DFT results

PBEsol+DMFT predicts that Al1 Cu1 Nb1 Ni1 in P-6m2 has a largest lasting moment of a d shell in the paramagnet of 0.120 μB, a largest instantaneous moment of a d shell of 1.775 μB and a mass enhancement of the quasiparticles of 1.185.
optPBE-vdW gives Al1 In1 La1 in P63/mmc a formation energy of -0.48 eV per atom.
HSE06+D3(BJ) predicts that Hg2 I2 Sb1 in P-1 has a theoretical smallest direct gap of 2.137 eV, a hole mass (harmonic mean over directions) of 0.570 m_e, a shear modulus (Hill average) of 8.31 GPa, a Young's modulus (Hill average) of 21.45 GPa and a Poisson's ratio (Hill average) of 0.290.
PET-OMAD-S (machine-learned potential) gives AlTaW4 in Cmmm a volume of 15.8 Å³ per atom.
DFT-r2SCAN predicts that wolframite-type MgMoO4 in P2/c (at 4 GPa) has a lowest optical phonon at the zone centre (negative if imaginary) of 121.1 cm⁻¹, a mean electronic relative permittivity of 4.539 and a long-wavelength refractive index (mean over directions) of 2.131. Experimentally, MgMoO4 (C2/m) at ambient pressure has a refractive index of 1.83 (powder, at 589 nm, middle principal value, grain immersion in white light).
DFT-PBEsol gives Co2 In3 Ta3 in P-62m a bulk modulus of 169 GPa.
DFT-r2SCAN predicts that C1 Ge8 Si1 in Imm2 (-1.2% biaxial strain in the (001) plane) has a longest distance from C to its first shell of neighbours of 2.170 Å and a strain normal to the (001) plane of 0.835 %.
PET-OMAD-S (machine-learned potential) gives 4H-zinc sulfide a volume of 19.2 Å³ per atom. Experimentally, ZnS (P63mc) has a volume of 19.81 Å³/atom (4-layer polytype, diffraction).
DFT-r2SCAN predicts that Cd2 Hg1 Mg2 Se5 in Imm2 has a static dielectric constant of 10.3.
rMGGAC predicts that orthorhombic tridymite (SiO2) in C2221 (-3% uniaxial strain along [001], other dimensions held) has a theoretical smallest direct gap of 6.786 eV. Experiment gives unstrained SiO2 (P42/mnm) an optical gap of 8.75 eV (single crystal, 290 K, optical absorption threshold).
DFT-HSE06 predicts that Ge2 Si2 Ta1 W1 in Cm has a theoretical band gap of 0.00 eV.
PET-MAD-S 1.6 (machine-learned potential) predicts that Ge3 Si1 V4 Zr4 in I4mm has a bulk modulus of 135 GPa.
HSE06+D3 predicts that F2 O6 P2 Te1 in P-3 (+0.5% biaxial strain in the (0001) plane) has a strain normal to the (0001) plane of -0.600 %.
DFT-PBEsol predicts that Ag2 Hf1 Mg1 Te4 in I-42m has an elastic constant C33 of 50.64 GPa, an elastic constant C44 of 9.65 GPa, a highest zone-centre vibration of the computed cell of 223.4 cm⁻¹, a Poisson's ratio (Hill average) of 0.410, a longitudinal speed of sound in a polycrystal of 3.051 km/s and a transverse speed of sound in a polycrystal of 1.194 km/s.
DFT-PBEsol predicts that C2 Ni1 Y1 in Amm2 has a density of states within about 0.2 eV of the Fermi level of 0.321 states/eV per atom, a mean Fermi velocity of 3.505 10⁵ m/s, a shear modulus (Hill average) of 104.8 GPa, a Young's modulus (Hill average) of 260.9 GPa, a Poisson's ratio (Hill average) of 0.244 and a longitudinal speed of sound in a polycrystal of 7.170 km/s.
DFT-r2SCAN gives ScMoN3 in Ama2 (+3% biaxial strain in the (100) plane) a volume of 13.6 Å³ per atom.
MS0 predicts that Cd1 Mg3 S1 Te3 in R3m has a theoretical band gap of 2.19 eV.
BEEF-vdW predicts that Hf1 Mg1 Zn2 in Fm-3m has a lowest optical phonon at the zone centre (negative if imaginary) of 135.4 cm⁻¹.
DFT-HSE06 predicts that YTi2Fe3 in P4/mmm has a volume of 14.3 Å³ per atom.
DFT-HSE06 gives Ge1 Nb1 Rh1 in F-43m (+0.5% uniaxial strain along [110]) a theoretical smallest direct gap of 1.706 eV.
r²SCAN+rVV10 gives S6 Sn1 Zr2 in P-3m1 a theoretical smallest direct gap of 1.891 eV.
optB86b-vdW predicts that Ga1 Mn1 in P213 has a magnetic moment of 1.39 μB per atom.
evGW0@r²SCAN predicts that CuNiGe3O8 in Cm (-0.75% biaxial strain in the (100) plane) has a theoretical band gap of 4.37 eV.
DFT-PBEsol gives Al1 Nb1 in P4/nmm a resistivity times mean free path, ρλ (in the basal plane) of 8.729 10⁻¹⁶ Ω m² and a resistivity times mean free path, ρλ (along c) of 13.46 10⁻¹⁶ Ω m².